Simulation summary

Formula & Space group & Functional & Remark & Result & experiment \\
\hline
KSc$_2$F$_7$ & Cmmm, no. 65 & DFT-r2SCAN & - & electronic dielectric constant 2.29; lattice contribution to the static dielectric constant 6.81; optical refractive index 1.51; refractive index anisotropy (Δn) 0.032; reflectivity below the band gap 0.042; electronic polarizability α$_e$ 10.0 Å³ per formula unit & - \\
aluminium cyclohexaphosphate (aluminum metaphosphate) & - & DFT-HSE06 & - & electronic dielectric constant 2.18; optical refractive index 1.48; refractive index anisotropy (Δn) 0.018; reflectivity below the band gap 0.037; electronic polarizability α$_e$ 12.3 Å³ per formula unit & AlP3O9 (amorphous): refractive index = 1.531 (at 546.1 nm) \\
Ba$_2$InO$_3$Cl & P4/nmm, no. 129 & DFT-r2SCAN & - & electronic dielectric constant 3.82; lattice contribution to the static dielectric constant 15.3; optical refractive index 1.95; refractive index anisotropy (Δn) 0.022; reflectivity below the band gap 0.104; electronic polarizability α$_e$ 15.7 Å³ per formula unit & - \\
La$_2$ZnTi$_3$O$_{10}$ & I-4m2, no. 119 & DFT-HSE06 & - & electronic dielectric constant 4.77; optical refractive index 2.18; refractive index anisotropy (Δn) 0.047; reflectivity below the band gap 0.138; electronic polarizability α$_e$ 26.2 Å³ per formula unit & - \\
La$_2$ZnCoO$_6$ & R-3, no. 148 & r2SCAN+U and HSE06 & - & electronic dielectric constant 6.09; lattice contribution to the static dielectric constant 20.4; optical refractive index 2.47; refractive index anisotropy (Δn) 0.026; reflectivity below the band gap 0.179; electronic polarizability α$_e$ 17.4 Å³ per formula unit & - \\
cesium aluminum molybdate (CsAlMo$_2$O$_8$) & P-3m1, no. 164 & DFT-r2SCAN & has imaginary modes & electronic dielectric constant 2.81; optical refractive index 1.68; refractive index anisotropy (Δn) 0.034; reflectivity below the band gap 0.064; electronic polarizability α$_e$ 19.5 Å³ per formula unit; wavenumber of the highest-lying longitudinal polar phonon 1007 cm-1 & - \\
P2Te2O9 & Cc & DFT-r2SCAN & - & electronic dielectric constant 3.65; lattice contribution to the static dielectric constant 11.5; optical refractive index 1.91; refractive index anisotropy (Δn) 0.106; reflectivity below the band gap 0.098; electronic polarizability α$_e$ 19.2 Å³ per formula unit & size of the birefringence = 0.1379 (at 404.66 nm, from measured refractive indices) \\
CrH2P3O10 & P21/c & DFT-HSE06 & - & electronic dielectric constant 2.58; optical refractive index 1.61; refractive index anisotropy (Δn) 0.008; reflectivity below the band gap 0.054; electronic polarizability α$_e$ 15.1 Å³ per formula unit & - \\
CaP & P-6m2 & DFT-r2SCAN & - & electronic dielectric constant 7.53; lattice contribution to the static dielectric constant 4.83; optical refractive index 2.74; refractive index anisotropy (Δn) 0.832; reflectivity below the band gap 0.217; electronic polarizability α$_e$ 7.93 Å³ per formula unit & - \\
BaYAgF$_6$ & P-31c, no. 163 & DFT-r2SCAN & - & electronic dielectric constant 2.19; optical refractive index 1.48; refractive index anisotropy (Δn) 0.034; reflectivity below the band gap 0.037; electronic polarizability α$_e$ 11.8 Å³ per formula unit; wavenumber of the highest-lying longitudinal polar phonon 459 cm-1 & - \\
Al5As2PSe3 & Pmm2 & DFT-HSE06 & - & electronic dielectric constant 6.44; optical refractive index 2.54; refractive index anisotropy (Δn) 0.017; reflectivity below the band gap 0.189; electronic polarizability α$_e$ 39.9 Å³ per formula unit & - \\
CaAgSb & P63mc & DFT-HSE06 & - & electronic dielectric constant 12.8; optical refractive index 3.57; refractive index anisotropy (Δn) 0.008; reflectivity below the band gap 0.317; electronic polarizability α$_e$ 14.0 Å³ per formula unit & - \\
Ba$_3$CaGe$_2$O$_6$ & P-3m1, no. 164 & DFT-r2SCAN & has imaginary modes & electronic dielectric constant 4.19; lattice contribution to the static dielectric constant 12.5; optical refractive index 2.05; refractive index anisotropy (Δn) 0.008; reflectivity below the band gap 0.118; electronic polarizability α$_e$ 26.2 Å³ per formula unit & - \\
HgCd2S3 & Cc & DFT-HSE06 & - & electronic dielectric constant 5.88; optical refractive index 2.43; refractive index anisotropy (Δn) 0.011; reflectivity below the band gap 0.173; electronic polarizability α$_e$ 22.4 Å³ per formula unit & - \\
monoclinic aluminium niobate & C2/m, no. 12 & DFT-HSE06 & - & electronic dielectric constant 3.65; optical refractive index 1.91; refractive index anisotropy (Δn) 0.077; reflectivity below the band gap 0.098; electronic polarizability α$_e$ 7.93 Å³ per formula unit & - \\
Ca2Mn(PO4)2·2H2O & P-1 & r2SCAN+U and HSE06 & - & electronic dielectric constant 2.71; lattice contribution to the static dielectric constant 5.35; optical refractive index 1.65; refractive index anisotropy (Δn) 0.020; reflectivity below the band gap 0.060; electronic polarizability α$_e$ 16.7 Å³ per formula unit & refractive index = 1.644 (fairfieldite, at 589 nm, single tabulated value) \\